Computed values

| Formula | Space group | System | Theory | Remark | Calculated band gap [eV] | measured |
|---|---|---|---|---|---|---|
| RuNiAl2 | P4/mmm | +3% shear strain between [100] and [001] | TPSS | - | 0.00 | - |
| Zr$_2$Ti$_2$Si$_3$Ge | #6 | +0.75% shear strain between [100] and [001] | optB88-vdW | - | 0.00 | - |
| Sn$_2$Ge$_3$SiN$_8$ | #5 | +1.2% biaxial strain in the (001) plane | PBE | - | 0.97 | - |
| MgZn5O6 | P3m1 | - | HSE06@PBE | - | 2.82 | - |
| TaNbO5 | Pmc21 | -1.5% biaxial strain in the (010) plane | LAK | - | 3.41 | - |
| thallium tin chloride Tl$_2$SnCl$_6$ | #225 | - | PBEsol0 | - | 4.40 | - |
| Mn2P | P-62m | spins ferromagnetic | PBEsol | - | 0.00 | Mn2P (P-62m): band gap 0 eV (a metal, no gap) |
| lanthanum lutetium tantalum oxide LaLuTa$_2$O$_8$ | #5 | -1% biaxial strain in the (001) plane | HSE06@PBE | - | 5.86 | - |
| cubic BaTiO$_3$ | #221 | -1.2% biaxial strain in the (001) plane | HSE06 | - | 2.99 | unstrained BaTiO3 (Pm-3m): band gap 3.41 eV (thermal gap from high-temperature equilibrium conductivity (above 600 C), conductivity minimum vs PO2) |
| GaAlAsSb | P3m1 | +1% uniaxial strain along [1-100], other dimensions held | r2SCAN | - | 0.00 | - |
| BaMnWSiO$_6$ | #216 | - | PBEsol | - | 0.00 | - |
| cubic PbTiO3 | Pm-3m | - | HSE06 | - | 2.73 | - |
| GaBN$_2$ | #156 | - | PBE0 | - | 5.50 | - |
| rhombohedral Bi$_2$Se$_3$ | #166 | - | B3LYP | - | 0.95 | band gap 0.27 eV (tetradymite, 298 K) |
| strontiofluorite (SrF$_2$) | - | +0.5% biaxial strain in the (110) plane | WC | - | 7.07 | - |
| K4ZnCSe | R3m | -1% biaxial strain in the (0001) plane | LDA | doubtful: the gap is so narrow that the bands may be crossed or inverted | 0.12 | - |